Cu2CoGeS4 (space group I-42m) by WC (remark: not the ground state; doubtful: the moment doesn't fit the electron count, so bands are partly filled on this k-mesh) => largest atomic spin magnetic moment 2.020 μB
monoclinic Co₃MnMgO₈ (space group C2, no. 5) by N12 => largest atomic spin magnetic moment 2.592 μB
CaFeOSe (space group P21) by AM05 => largest atomic spin magnetic moment 3.190 μB [observed: CaFeOSe (Cmc21): ordered moment = 3.52 μB (for Fe, 5 K, powder neutron diffraction)]
LiH₂N, neutral hydrogen-site vacancy in a sheet, 48 atoms/cell by TM (remark: doubtful: the result may have an error that comes from the set-up or the analysis) => largest atomic spin magnetic moment 0.584 μB
tetragonal MoV₂TiO₁₀ (space group P4, no. 75), neutral vanadium-site vacancy, 28 atoms/cell by LDA (remark: doubtful: differences from other cells or methods may come from unequal k-meshes, smearings or other settings) => largest atomic spin magnetic moment 0.442 μB
trigonal IrLaSbO₆ (space group P312, no. 149) by SCAN+rVV10 => largest atomic spin magnetic moment 0.635 μB
trigonal NiCo₄Fe(112̄0) surface (space group P3m1, no. 156), 7.4 Å thick by HSE06 (remark: doubtful: the run may have ended in a false, metastable or unconverged electronic or spin state) => largest atomic spin magnetic moment 3.343 μB
Ruddlesden-Popper Fe₂Sr₃O₆(101) surface (space group I4/mmm, no. 139), 7.5 Å thick by r2SCAN+rVV10 (remark: not the ground state) => largest atomic spin magnetic moment 3.850 μB
monoclinic FeLiSi₂O₆(001) surface (space group C2/c, no. 15), 9.9 Å thick by r2SCAN+rVV10 (remark: not the ground state) => largest atomic spin magnetic moment 3.957 μB
orthorhombic Bi₄Mg₂EuSr (space group Cmcm, no. 63) by HSEsol => largest atomic spin magnetic moment 6.997 μB
GdOCl (space group P4/nmm), (100) surface, 7.8 Å film by HSE03 => largest atomic spin magnetic moment 6.931 μB
tetragonal FeCd₄OSe₄ (space group I4̄, no. 82) by r2SCAN => largest atomic spin magnetic moment 3.438 μB
D03 GaFe₃ by LDA => largest atomic spin magnetic moment 2.454 μB [observed: ordered moment = 1.5 μB (for Fe, 298 K, site A)]
tetragonal CoRhTi₄ (space group P4/mmm, no. 123) by PBEsol (remark: doubtful) => largest atomic spin magnetic moment 0.174 μB
orthorhombic Mg₂SiO₄ (space group Cmc2₁, no. 36), ruthenium substituting for silicon, 1 out of 6 by r2SCAN+D3(BJ)-ATM (remark: doubtful: differences from other cells or methods may come from unequal k-meshes, smearings or other settings) => largest atomic spin magnetic moment 1.208 μB
NaNpCO5 (space group Pmn21), (100) surface, 4.9 Å film by BEEF-vdW => largest atomic spin magnetic moment 2.116 μB